Calculations on the (100) surface of Ta2Se (space group P4/nmm) (6.7 Å film) with GGA-PBE yield a DOS within ~0.2 eV of E$_F$ of 0.929 states/eV per atom. Calculations on substitutional Pt on the Co site (PtCo) in skutterudite CoSb$_3$ (1 of 8 replaced) with vdW-DF-cx (remark: doubtful) yield a net magnetic moment of the simulation cell (spin only) of 0.014 Bohr magnetons and a highest spin moment of any atom of 0.003 Bohr magnetons. Calculations on TiCrN2 (space group P4/mmm) with optB88-vdW yield a DOS within ~0.4 eV of E$_F$ of 0.403 states/eV per atom, a spin polarization near the Fermi level of -2.06 % and a highest spin moment of any atom of 2.420 Bohr magnetons. Calculations on the (110) surface of MnFe$_2$Ni$_3$ (space group Pmmm) (thickness t = 8.1 Å) with GGA-PBEsol yield a work function φ of 4.9 eV. Calculations on the (11$\bar{2}$0) surface of TaNb$_2$P$_3$ (space group P$\bar{6}$m2) (thickness t = 5.0 Å) with GGA-PBE yield a DOS within ~0.2 eV of E$_F$ of 0.950 states/eV per atom. Calculations on the (100) surface of TiCuAl$_2$ (space group Pmn2$_1$) (thickness t = 4.1 Å) with GGA-PBEsol yield a work function φ of 4.4 eV. With DFT-LDA, we obtain for the (110) surface of NaH (space group Fm-3m) (6.8 Å film) an E$_{surf}$ of 0.6 J/m^2. With GGA-PBEsol, we obtain for a neutral Be-on-Au antisite in AuBeSb (space group Cmc21) (24-atom cell, from the pure elements) a formation energy of 1.3 eV. Calculations on a 2D form of 3R-MoSSe (2-layer slab) with PBE+D3(BJ) (remark: doubtful) yield a conduction band minimum below the vacuum level of 3.6 eV. With AM05, we obtain for the neutral H interstitial ($\mathrm{H_{i}}$) in Mg$_{14}$MoGa (space group Amm2) (vs. pure elements, 32 atoms/cell) (remark: doubtful: it includes the strain energy of another functional's geometry) a formation energy of -0.4 eV. Calculations on a 2D form of α-GeSe (3-layer slab) with DFT-LDA yield an E$_{vac}$ − E$_{VBM}$ of 4.9 eV. As measured, GeSe (orthorhombic (GeS-type, Pnma)) has an ionisation energy of 5.47 eV (photoemission). Calculations on the (110) surface of ScTaO$_4$ (space group I4$_1$md) (thickness t = 7.1 Å) with GGA-PBE yield an E$_{vac}$ − E$_{VBM}$ of 7.7 eV. Calculations on TiFeB$_2$ (space group Pmn2$_1$) with r²SCAN (remark: not the ground state) yield a DOS within ~0.2 eV of E$_F$ of 0.342 states/eV per atom, a spin polarization near the Fermi level of 20.96 % and a highest spin moment of any atom of 2.095 Bohr magnetons. Calculations on the (111) surface of C (space group Fd-3m) (18.6 Å film, hydrogen-capped) with r²SCAN yield a calculated band gap of 3.0 eV. In the lab, bulk C (diamond II, Fd-3m) shows a band gap of 5.47 eV. With PBEsol+D3(BJ), we obtain for a neutral O vacancy (site 2 of 2) in SnSiO4 (space group C2221) (24-atom cell, from the pure elements) (remark: doubtful: it includes the strain energy of another functional's geometry) a formation energy of 3.6 eV. With DFT-LDA, we obtain for a neutral N-site vacancy (VN) (next to 6 Hf) in HfNbN$_2$ (space group P$\bar{3}$m1) (cell size N$_{atoms}$ = 32) a mean radial displacement of the defect's first coordination shell (positive outward) of 0.019 Å and a maximum atomic displacement in the host lattice of 0.019 Å. With DFT-LDA, we obtain for substitutional Sb on the Te site (SbTe) in CoNiTe$_2$ (space group P$\bar{3}$m1) (dopant: Sb, 5.56%) a DOS within ~0.4 eV of E$_F$ of 0.829 states/eV per atom. Calculations on a neutral Sc-site vacancy (VSc) (site 2 of 2) in Sc$_4$YN$_5$ (space group C2/m) (cell size N$_{atoms}$ = 50) with HSE03 (remark: doubtful: the moment doesn't fit the electron count, so bands are partly filled on this k-mesh) yield a calculated largest energy gap near the Fermi level of 0.840 eV, a calculated E$_{gap}$ (HOMO-LUMO) of 0.000 eV, a net magnetic moment of the simulation cell (spin only) of 2.165 Bohr magnetons and a highest spin moment of any atom of 0.579 Bohr magnetons. With HSE03, we obtain for a neutral O interstitial ($\mathrm{O_{i}}$) in tausonite (SrTiO$_3$) (cell size N$_{atoms}$ = 40) a calculated largest energy gap near the Fermi level of 2.519 eV, a calculated E$_{gap}$ (HOMO-LUMO) of 2.519 eV, a net magnetic moment of the simulation cell (spin only) of 2 Bohr magnetons and a highest spin moment of any atom of 1.246 Bohr magnetons. As measured, undoped SrTiO3 (Pm-3m) has a band gap of 3.2 eV (bulk). Calculations on a neutral P-on-N antisite (site 4 of 4) in B3N2P (space group Cm) (36-atom cell) with GGA-PBE yield a calculated largest energy gap near the Fermi level of 0.814 eV and a calculated E$_{gap}$ (HOMO-LUMO) of 0.814 eV. With PET-OMat-S+D3(BJ) (machine-learned potential), we obtain for Al6P2As3Sb (space group Cm) a shear modulus (VRH average) of 38.40 GPa, an E$_{VRH}$ of 98.13 GPa, a Poisson's ratio (Voigt–Reuss–Hill average) of 0.278, an estimated Vickers hardness (empirical correlation) of 5.799 GPa, an isotropic aggregate V$_P$ of 6.005 km s⁻¹ and a polycrystalline shear wave velocity of 3.332 km s⁻¹. With PET-OMat-S (machine-learned potential), we obtain for the (110) surface of ordered Ta$_{0.25}$Nb$_{0.75}$ (space group Fm$\bar{3}$m) (thickness t = 4.6 Å) an E$_{surf}$ of 2.1 J/m^2. With PBE+D3, we obtain for Ga2SeS (space group P3m1) an electron effective mass m* of 0.17 m_0. With PBE0@PBE, we obtain for the (010) surface of Mg2ZnO3 (space group Immm) (4.3 Å film) a conduction band minimum below the vacuum level of 2.2 eV.